Simulation summary

When the (11-20) surface of Au2AgSn (P-6m2) (8.3 Å film) is calculated with PBE (remark: doubtful: it includes the strain energy of another functional's geometry), the surface energy σ is 0.39 J m-2.

We ran LDA on an isolated sheet of HfS3 (P21/m, #11) (thickness 1 layer) and found that its IP is 6.06 eV.

When cubic TaC is calculated with LDA, the mean atomic volume is 10.8 Å³ per atom. As measured, it has a volume of 11.04 Å³/atom (diffraction).

We ran PBEsol on the (0 0 1) surface plane of Ga2Al2GeO8 (C2/m, #12) (film 15.2 angstroms in thickness) and found that its surface energy σ is 1.54 J m-2.

When the (11-20) surface plane of Au3AgIn (P3m1, #156) (film 9.2 angstroms in thickness) is calculated with PBEsol (remark: doubtful), the density of electronic states g(E) within roughly 0.2 eV on either side of the Fermi level is 0.372 states/eV per atom.

When the (010) surface of TaVO5 (P21/m) (9.3 Å film) is calculated with r²SCAN, the IP is 6.64 eV.

We ran PBEsol on the (10-10) surface plane of GaNbC2 (P63mc, #186) (film 14.9 angstroms in thickness) and found that its E_vac − E_CBM is 3.13 eV.

We ran PBEsol on the (11-20) surface of wurtzite GaAs (P63mc) (12.0 Å film) and found that its surface energy σ is 0.61 J m-2. In experiments on GaAs (F-43m), the surface energy is 0.76 J/m² ((110) face, fracture surface energy).

We ran HSE06 on N-site C (site 1 of 2) in BN (P-6m2, #187) (x_C = 4.17%) and found that its calculated largest eigenvalue gap in the neighborhood of the Fermi level is 3.045 eV, its calculated energy gap between occupied and unoccupied states is 1.814 eV, its total magnetic moment per cell is 1 μ_B and its largest single-site spin moment (m_max) is 0.315 μ_B. When undoped BN (P-6m2) is measured, the optical gap is 6.04 eV (deep-UV cryogenic micro-photoluminescence of the exciton).

We ran r²SCAN on Ba2CaOsO6 (Fm-3m, #225) and found that its density of electronic states g(E) within roughly 0.4 eV on either side of the Fermi level is 0.311 states/eV per atom, its spin polarization P close to the Fermi level is 99.50 % and its largest single-site spin moment (m_max) is 0.973 μ_B.

When Sc2CN (P4/mmm, #123) is calculated with MACE-MPA-0 (machine-learned potential), the G_VRH is 101.9 GPa, the isotropic Young's modulus in the Voigt–Reuss–Hill (VRH) scheme is 253.2 GPa, the mixing enthalpy with respect to Fm-3m ScN and Fm-3m ScC is 61.84 meV/atom, the VRH Poisson's ratio is 0.242, the isotropic aggregate VP is 8.764 km/s and the transverse wave speed cT in a polycrystalline solid is 5.113 km/s.

When the (1 0 0) surface plane of perovskite NaMgF3 (Pnma, #62) (film 8.2 angstroms in thickness) is calculated with PBEsol, the calculated minimum direct energy gap is 5.866 eV.

We ran PET-MAD-S 1.6 (machine-learned potential) on Ca2Si3B (R32) and found that its mean atomic volume is 18.3 Å³ per atom.

When GeSb2Se4 (R3m, #160) is calculated with LDA (remark: doubtful: the gap is so narrow that the bands may be inverted), the electron band mass is 0.12 m₀.

When ScSi2NbTe8 (Cm, #8) is calculated with PBEsol, the theoretical density is 6.207 g/cm3, the mean distance to the closest neighbouring atom is 2.681 Å, the unit-cell parameter a is 15.87 Å, the lattice parameter b is 3.819 Å, the c is 10.73 Å and the conventional unit cell angle β is 90.24 deg.

When the (1 0 0) surface plane of Li2Mg (Cmcm, #63) (film 9.8 angstroms in thickness) is calculated with MEAM (force field), the surface energy σ is 0.51 J m-2.

When MgZnF4 (Cmmm, #65) is calculated with PBE, the formation energy from the elements is -2.92 eV/atom.

We ran PBE on NbO (Pm-3m, #221) and found that its density of electronic states g(E) within roughly 0.4 eV on either side of the Fermi level is 0.399 states/eV per atom.

We ran r²SCAN on SnSi3Ge4 (Amm2) and found that its mean atomic volume is 23.0 Å³ per atom.

When HfTiNb4Mn2P4 (Pm) is calculated with PBE (remark: doubtful: it includes the strain energy of another functional's geometry), the formation energy from the elements is -0.81 eV/atom.

We ran PBEsol on Ni-site Zn (site 2 of 2) in Ru3IrNi2Al6 (P4mm, #99) (1 of 4 replaced) and found that its unit-cell parameter a is 4.184 Å, its c is 8.911 Å, its mean dopant-site bond length (CN = 8) is 2.649 Å and its ΔV/V (per-atom volumes) is 1.550 %.

When the (1 0 0) surface plane of TiNbSi2 (Immm, #71) (film 7.1 angstroms in thickness) is calculated with PBEsol, the density of electronic states g(E) within roughly 0.2 eV on either side of the Fermi level is 0.685 states/eV per atom.

When the (1 1 0) surface plane of Zn2SO (P4/mmm, #123) (film 7.1 angstroms in thickness) is calculated with PBE (remark: doubtful: it includes the strain energy of another functional's geometry), the surface energy σ is -0.19 J m-2.

We ran LDA on HfVSe4 (P2/m, #10) and found that its density of electronic states g(E) within roughly 0.2 eV on either side of the Fermi level is 0.528 states/eV per atom, its spin polarization P close to the Fermi level is 67.49 % and its largest single-site spin moment (m_max) is 1.160 μ_B.